DFT results

SeP2O6F2 (P-3) was studied in HSE06+D3 (remark: doubtful: two programs disagree under rVV10), where its lattice parameter c equals 6.836 Å.
rhombohedral Al₃B₂P₄Sb (R3m, No. 160) was studied in r2SCAN meta-GGA (remark: doubtful: two programs disagree under PBEsol), where its lattice parameter c equals 46.79 Å.
Within r2SCAN meta-GGA, rhombohedral ZnTiF₆ (zinc fluorotitanate) (R3̄, No. 148) is found to have a lattice parameter c of 13.52 Å, a D_calc of 3.653 g/cm^3 and a ⟨dNN⟩ of 1.890 Å.
Within DFT (PBEsol), rhombohedral YTl₂InCl₆ (R3, No. 146) (remark: doubtful) is found to have a lattice parameter c of 19.27 Å.
As measured, Ba2SnO4 (I4/mmm) has a density of 6.4 g/cm³ (nanostructure, experimental, nanocrystalline powder, hydrostatic in toluene). As measured, unstrained Ba2SnO4 (I4/mmm) has a = 4.146, c = 13.29 Å (powder X-ray diffraction). Ruddlesden-Popper Ba2SnO4 (I4/mmm) (+3% uniaxial strain along [100]) was studied in r2SCAN meta-GGA, where its lattice parameter c equals 13.20 Å, its D_calc equals 6.482 g/cm^3, its ⟨dNN⟩ equals 2.233 Å, its shortest Sn–neighbor distance in the first coordination shell equals 2.059 Å, its longest center-to-vertex distance in the Sn coordination polyhedron equals 2.143 Å and its avg. transverse strain εT equals -0.668 %.
double perovskite MgLa₂GeO₆ (+2% [112̄0] uniaxial strain) was studied in r2SCAN meta-GGA, where its lattice parameter c equals 13.29 Å, its D_calc equals 6.597 g/cm^3, its ⟨dNN⟩ equals 2.023 Å, its shortest O–neighbor distance in the first coordination shell equals 1.891 Å, its longest center-to-vertex distance in the O coordination polyhedron equals 2.068 Å and its avg. transverse strain εT equals -0.493 %.
In experiments on unstrained TaN (P-6m2), a = 2.938, c = 2.883 Å (diffraction). In experiments on unstrained TaN (phase not stated), the density is 14.4 g/cm³. theta-tantalum(III) nitride (P6̄m2, No. 187) (+1.5% (101̄0) biaxial strain) was studied in r2SCAN meta-GGA, where its lattice parameter c equals 2.928 Å, its D_calc equals 14.70 g/cm^3, its ⟨dNN⟩ equals 2.231 Å, its shortest Ta–neighbor distance in the first coordination shell equals 2.231 Å, its longest center-to-vertex distance in the Ta coordination polyhedron equals 2.252 Å and its strain component in the direction normal to (101̄0) equals -0.758 %.
Measurements on unstrained CuInTe2 (chalcopyrite, I-42d) find c = 12.34 Å (powder, X-ray diffraction) and a density of 6.1 g/cm³. CuInTe2 (I-42d) (-3% uniaxial strain along [100]) was studied in r2SCAN meta-GGA, where its lattice parameter c equals 12.63 Å, its D_calc equals 5.980 g/cm^3, its ⟨dNN⟩ equals 2.640 Å, its shortest Cu–neighbor distance in the first coordination shell equals 2.580 Å, its longest center-to-vertex distance in the Cu coordination polyhedron equals 2.580 Å and its avg. transverse strain εT equals 1.162 %.
Experiment gives BaO2 (I4/mmm) a = 3.811, c = 6.822 Å (diffraction). tetragonal barium dioxide (I4/mmm, No. 139) was studied in HSE06 hybrid DFT (remark: doubtful: two programs disagree under PBEsol), where its lattice parameter c equals 6.857 Å.
Within HSE06 hybrid DFT, trigonal Zr₂CN₄ (P3̄m1, No. 164) (remark: doubtful) is found to have a lattice parameter c of 8.017 Å.
CsNaZrF6 (P312) was studied in DFT (PBEsol) (remark: doubtful), where its lattice parameter c equals 6.172 Å.
Within r2SCAN meta-GGA, TiWVC3 (P3m1) (-1% biaxial strain in the (10-10) plane) is found to have a lattice parameter c of 7.352 Å, a D_calc of 9.134 g/cm^3, a ⟨dNN⟩ of 2.115 Å, a shortest W–neighbor distance in the first coordination shell of 2.147 Å, a longest center-to-vertex distance in the W coordination polyhedron of 2.163 Å and a strain component in the direction normal to (101̄0) of 0.616 %.
Within r2SCAN meta-GGA, Sc2NbZn (P4/mmm) (-3.6% biaxial strain in the (100) plane) is found to have a lattice parameter c of 7.697 Å, a D_calc of 5.503 g/cm^3, a ⟨dNN⟩ of 2.883 Å, a shortest Sc–neighbor distance in the first coordination shell of 2.839 Å, a longest center-to-vertex distance in the Sc coordination polyhedron of 3.228 Å and a strain component in the direction normal to (100) of 3.255 %.
tetragonal In₄GeS₃ (I4/mmm, No. 139) (+2% [100] uniaxial strain) was studied in r2SCAN meta-GGA, where its lattice parameter c equals 11.16 Å, its D_calc equals 5.838 g/cm^3, its ⟨dNN⟩ equals 2.780 Å, its shortest Ge–neighbor distance in the first coordination shell equals 2.770 Å, its longest center-to-vertex distance in the Ge coordination polyhedron equals 2.866 Å and its avg. transverse strain εT equals -0.528 %.
Within r2SCAN meta-GGA, chalcopyrite BeGeN₂ (+1.6% (100) biaxial strain) is found to have a lattice parameter c of 8.574 Å, a D_calc of 4.846 g/cm^3, a ⟨dNN⟩ of 1.808 Å, a shortest Be–neighbor distance in the first coordination shell of 1.786 Å, a longest center-to-vertex distance in the Be coordination polyhedron of 1.790 Å and a strain component in the direction normal to (100) of -1.369 %.
Within r2SCAN meta-GGA, Co2HfSi2 (I4/mmm) (+1.5% biaxial strain in the (100) plane) is found to have a lattice parameter c of 9.698 Å, a D_calc of 8.798 g/cm^3, a ⟨dNN⟩ of 2.353 Å, a shortest Si–neighbor distance in the first coordination shell of 2.223 Å, a longest center-to-vertex distance in the Si coordination polyhedron of 2.359 Å and a strain component in the direction normal to (100) of -1.155 %.
Experimentally, unstrained Cs2MgH4 (I4/mmm) has a = 4.326, c = 14.76 Å (X-ray and neutron powder diffraction at ambient conditions). tetragonal Cs₂MgH₄ (I4/mmm, No. 139) (+1.6% [100] uniaxial strain) was studied in HSE06 hybrid DFT, where its lattice parameter c equals 14.92 Å, its D_calc equals 3.498 g/cm^3, its ⟨dNN⟩ equals 2.315 Å, its shortest Mg–neighbor distance in the first coordination shell equals 1.940 Å, its longest center-to-vertex distance in the Mg coordination polyhedron equals 2.185 Å and its avg. transverse strain εT equals -0.401 %.
Experimentally, unstrained MgCN2 (R-3m) has a = 3.273, c = 14.128 Å (powder X-ray diffraction). rhombohedral MgCN₂ (magnesium carbodiimide) (R3̄m, No. 166) (-1% (112̄0) biaxial strain) was studied in HSE06 hybrid DFT, where its lattice parameter c equals 13.96 Å, its D_calc equals 2.486 g/cm^3, its ⟨dNN⟩ equals 1.458 Å, its shortest Mg–neighbor distance in the first coordination shell equals 2.173 Å, its longest center-to-vertex distance in the Mg coordination polyhedron equals 2.193 Å and its strain component in the direction normal to (112̄0) equals 0.724 %.
Within r2SCAN meta-GGA, tetragonal BeSnGe₂P₄ (I4̄, No. 82) (remark: doubtful: two programs disagree under PBEsol) is found to have a lattice parameter c of 10.30 Å.
tetragonal YRh₂NiB (P4/mmm, No. 123) (-1% [100] uniaxial strain) was studied in r2SCAN meta-GGA, where its lattice parameter c equals 3.983 Å, its D_calc equals 8.756 g/cm^3, its ⟨dNN⟩ equals 2.204 Å, its shortest Y–neighbor distance in the first coordination shell equals 2.872 Å, its longest center-to-vertex distance in the Y coordination polyhedron equals 2.945 Å and its avg. transverse strain εT equals 0.263 %.
In the lab, unstrained V2AlC (P63/mmc) shows a = 2.911, c = 13.101 Å (single crystal, single-crystal X-ray diffraction) and a density of 4.81 g/cm³ (polycrystal). V2AlC MAX phase (P63/mmc) (-2% uniaxial strain along [11-20]) was studied in r2SCAN meta-GGA, where its lattice parameter c equals 13.18 Å, its D_calc equals 5.003 g/cm^3, its ⟨dNN⟩ equals 2.179 Å, its shortest C–neighbor distance in the first coordination shell equals 1.998 Å, its longest center-to-vertex distance in the C coordination polyhedron equals 2.015 Å and its avg. transverse strain εT equals 0.432 %.
rhombohedral CsKS (R3̄m, No. 166) was studied in DFT (PBEsol) (remark: doubtful), where its lattice parameter c equals 27.10 Å.
Within r²SCAN+rVV10, SnO (Pmn21) (remark: doubtful) is found to have a lattice parameter c of 3.997 Å.
Within r2SCAN meta-GGA, tetragonal LaTiPt₂Zn (I4̄m2, No. 119) (+0.75% (100) biaxial strain) is found to have a lattice parameter c of 12.07 Å, a D_calc of 10.74 g/cm^3, a ⟨dNN⟩ of 2.713 Å, a shortest La–neighbor distance in the first coordination shell of 3.181 Å, a longest center-to-vertex distance in the La coordination polyhedron of 3.192 Å and a strain component in the direction normal to (100) of -1.311 %.